First-principles data

Q: What does BLYP give for cinnabar-type HgSe?
A: The calculated Eg^dir is 0.512 eV.
As measured, HgSe (F-43m) has a band gap of 0.0 eV (zero-gap material).

Task: estimate the PBE result for berlinite AlPO4 [P3_221] (under +2.25% shear between [0001] and [11-20]).
Answer: calculated Eg^dir 5.700 eV

Task: estimate the r2SCAN0 result for orthorhombic Ta2O5 [Cmmm] (+2.25% equibiaxial strain in (001)).
Answer: calculated Eg^dir 5.232 eV
In experiments on unstrained Ta2O5 (Amm2), the band gap is 4.0 eV (powder, diffuse reflectance).

Task: estimate the PBE0@PBE result for orthorhombic In2AlSb3 [Imm2].
Answer: calculated Eg^dir 1.323 eV

Task: estimate the HSE06@PBE result for cubic ordered W0.5Mo0.5O3 [Fm-3m] (remark: doubtful: the smearing may have much effect on the result).
Answer: calculated Eg^dir 1.797 eV

Task: estimate the SCAN result for rhombohedral RbLuAsI [R3m] (4 GPa).
Answer: calculated Eg^dir 2.238 eV

Task: estimate the RPBE result for tetragonal SrLaAlO4 [I4mm].
Answer: calculated Eg^dir 3.444 eV

Task: estimate the HSE06@PBE result for InAl2As3 [P3m1].
Answer: calculated Eg^dir 1.327 eV

Q: What does r2SCAN give for monoclinic Hf3SnO8 [P2/m]?
A: The calculated Eg^dir is 3.826 eV.

Q: What does r2SCAN give for tetragonal ordered Sn0.1Si0.9 [I-4] (constrained to the GeSi9 lattice)?
A: The calculated Eg^dir is 1.390 eV.

Task: estimate the MS2 result for rhombohedral BaAl2HfO6 [R32].
Answer: calculated Eg^dir 3.321 eV

Task: estimate the LDA result for monoclinic InScAl2O6 [P2_1/c] ((001) plane strained biaxially by +1%, remaining dimensions unchanged).
Answer: calculated Eg^dir 1.696 eV

Q: What does GFN1-xTB (tight binding) give for trigonal HfSi7C8 [P3m1]?
A: The calculated Eg^dir is 1.372 eV.

Task: estimate the rev-vdW-DF2 result for GeBi2Sb2Se7 [P3m1] (remark: doubtful: the gap is so narrow that the bands may be crossed or inverted).
Answer: calculated Eg^dir 0.077 eV

Q: What does GW (G₀W₀@PBE) give for monoclinic W4S4Se3Te [Pm]?
A: The calculated Eg^dir is 1.592 eV.

Task: estimate the GW (G₀W₀@PBE) result for wurtzite GaN [P63mc].
Answer: calculated Eg^dir 3.274 eV
Experiment gives GaN (P63mc) a band gap of 3.39 eV (300 K).

Task: estimate the MS2 result for HfSiO4 [Cmmm].
Answer: calculated Eg^dir 2.136 eV

Task: estimate the GW (G₀W₀@PBE) result for monoclinic ordered Hf0.5Zr0.5O2 [Pc].
Answer: calculated Eg^dir 5.745 eV

Q: What does PBE0@PBE give for Cd4SeTe3 [P3m1] (-1% biaxial strain in the (0001) plane)?
A: The calculated Eg^dir is 1.659 eV.

Q: What does HSE06 give for orthorhombic CdHgSSe [Pmm2]?
A: The calculated Eg^dir is 0.853 eV.

Task: estimate the rVV10 result for orthorhombic Pb2ZrTiO6 [Pmm2] (+2.4% equibiaxial strain in (001)).
Answer: calculated Eg^dir 2.348 eV

Q: What does r2SCAN give for trigonal Ga5AlN6 [P3m1] (-2.4% equibiaxial strain in (10-10))?
A: The calculated Eg^dir is 2.761 eV.

Task: estimate the revTPSS result for orthorhombic KScSn2O6 [Amm2].
Answer: calculated Eg^dir 2.086 eV

Task: estimate the B3LYP+D3(BJ) result for monoclinic TiSiC2 [Cm] (+2.4% equibiaxial strain in (001)).
Answer: calculated Eg^dir 2.124 eV